Calculated properties

At the DFT (PBEsol) level, a (100) film of Sn₆AuPdSb₂ (slab thickness of about 12 Å, surface indexed in the ordered cell) shows a work function of 4.19 eV. At the r²SCAN+D3(BJ) level, Mo-site vanadium in trigonal MoTiW₂S₈ (space group P3m1) (1 of 4 replaced) shows a substitution energy of 0.04 eV. At the DFT (PBEsol) level, monoclinic Nb₃HfC₂N₂ (space group Cm) (remark: without LO-TO splitting) shows a highest zone-center phonon frequency of 724 cm-1. According to HSEsol+SOC, rhombohedral Ga₃InPAs₃(11-20) (space group R3m) (slab thickness = 6.1 Å) (remark: doubtful: it includes the strain energy of another functional's geometry) has a surface energy of 0.75 J/m2. According to HSE06 hybrid DFT, monoclinic InSc₅Y₂N₈ (space group C2/m) has a calculated widest gap near the Fermi level of 1.388 eV and a calculated gap between filled and empty levels of 1.388 eV. According to MN15-L, P-site Se (Se_P) in hexagonal NiMgP (space group P6₃/mmc) (1 of 8 replaced) has a density of states within about 0.4 eV of the Fermi level of 0.439 states/eV per atom. According to SevenNet-0 (machine-learned potential), tetragonal NiCoFe₃ (space group P4mm) has a bulk modulus of 152 GPa. According to SOGGA, a Zr substitutional (Zr_Np) (site 2 of 2) in tetragonal Np (space group P4/nmm) (1 of 32 replaced) (remark: doubtful: it includes the strain energy of another functional's geometry) has a substitution energy of 1.33 eV. At the DFT (PBEsol) level, orthorhombic WNb (space group Amm2) shows a volume of 16.4 Å³/atom. At the PET-OMat-S (machine-learned potential) level, the (001) surface of Au6Ag5Ge (space group Immm) (12.2 Å film) shows a surface energy of 0.86 J/m2. According to DFT (PBEsol), I-site Te (Te_I) in tetragonal Rb₂N₃I (space group P4/mbm) (1 of 8 replaced) has a net spin moment of the cell of 1 μB and a largest spin moment on one atom of 0.704 μB. According to HSE06 hybrid DFT, tetragonal In₃HfSc₂(101) (space group P4/mmm) (slab thickness = 12.2 Å) has a work function of 3.65 eV. At the r2SCAN meta-GGA level, tetragonal SnCd₂GeP₄ (space group I-4) shows a lattice constant a of 5.845 Å, a lattice constant c of 11.23 Å, a density of 4.676 g/cm³, a mean distance to the nearest neighbour of 2.420 Å and a shortest distance between two atoms of 2.338 Å. At the r2SCAN meta-GGA level, tetragonal Pd₂Co₃Fe₅(101) (space group P4/mmm) (slab thickness = 10.8 Å) (remark: doubtful: the result may have an error that comes from the set-up or the analysis) shows a largest spin moment on one atom of 3.364 μB. According to r2SCAN meta-GGA, a neutral missing K atom (v_K) in scheelite-type ReKO₄ (supercell of 24 atoms) has a net spin moment of the cell of 1 μB and a largest spin moment on one atom of 0.161 μB. According to HSE06 hybrid DFT, orthorhombic CuMgCa(100) (space group Pbcm) (slab thickness = 11.4 Å) (remark: doubtful) has a density of states within about 0.2 eV of the Fermi level of 0.438 states/eV per atom. At the OFR2 level, S-site I (I_S) (site 1 of 5) in trigonal Ta₂Hf₃S₅Se₅ (space group P3m1) (1 of 15 replaced) shows a density of states within about 0.4 eV of the Fermi level of 0.323 states/eV per atom. According to optB86b-vdW+U, rhombohedral CrFrSe₂(11-20) (space group R-3m) (slab thickness = 5.8 Å) has a net magnetic moment of 0.75 μB/atom. According to HISS, O-site Cl (Cl_O) (site 2 of 3) in monoclinic WLa₂O₆ (space group P2₁/c) (x_Cl = 8.33%) has a calculated widest gap near the Fermi level of 3.269 eV, a calculated gap between filled and empty levels of 2.324 eV and a net spin moment of the cell of 1 μB. According to DFT (PBEsol), Mo-site Sb (Sb_Mo) (site 1 of 3) in monoclinic Mo₃WSSe₇ (space group Pm) (1 of 12 replaced) (remark: doubtful) has a net spin moment of the cell of 0.000 μB and a largest spin moment on one atom of 0.000 μB. At the WC level, orthorhombic CoRh₂W (space group Amm2) shows a density of states within about 0.4 eV of the Fermi level of 0.737 states/eV per atom, a spin polarisation near the Fermi level of -3.13 % and a largest spin moment on one atom of 0.574 μB. According to WC, the (001) surface of RhPt8Al2 (space group C2/m) (5.9 Å film) has a density of states within about 0.2 eV of the Fermi level of 0.964 states/eV per atom. According to DFT (PBEsol), the (11-20) surface of Sc2SbTe (space group P63/mmc) (10.2 Å film) has a work function of 3.86 eV. At the DFT-LDA level, orthorhombic IrZr(001) (space group Cmcm) (slab thickness = 8.6 Å) shows a density of states within about 0.2 eV of the Fermi level of 0.777 states/eV per atom. At the rVV10 level, a sheet of orthorhombic AgC₄N₃ (space group Ima2) (1 monolayer) shows a cleavage energy of 0.30 J/m2. At the mTASK level, a sheet of YInSe3 (space group R3m) (1 layer) (remark: doubtful) shows an ionization energy of 5.10 eV. At the DFT-LDA level, C-site B (B_C) (site 1 of 2) in shortite Ca₂Na₂C₃O₉ (1 of 6 replaced) shows a calculated widest gap near the Fermi level of 4.497 eV and a calculated gap between filled and empty levels of 0.000 eV. In experiments on undoped Ca2Na2C3O9 (Amm2), the optical gap is 6.05 eV (powder, UV cutoff edge in diffuse reflectance). At the r2SCAN meta-GGA level, monoclinic PdCu₃Sr₄ (space group Pm) (remark: doubtful: it includes the strain energy of another functional's geometry) shows a formation energy of -0.22 eV/atom. According to r2SCAN meta-GGA, a neutral missing Ti atom (v_Ti) in tetragonal Ir₄TiSc₃ (space group P4/mmm) (supercell of 32 atoms) has a density of states within about 0.4 eV of the Fermi level of 0.324 states/eV per atom. According to r²SCAN+SOC, the (010) surface of CsRbTlSb (space group Imm2) (6.2 Å film) has an ionization energy of 1.37 eV. According to TM, Pd3NiSb8 (space group R-3) has a density of states within about 0.4 eV of the Fermi level of 0.365 states/eV per atom. According to r²SCAN+D3(BJ), O-site Ge (Ge_O) (4-fold site) in tetragonal Sr₃SiO₅ (space group P4/ncc) (1 of 20 replaced) has a substitution energy of 8.70 eV.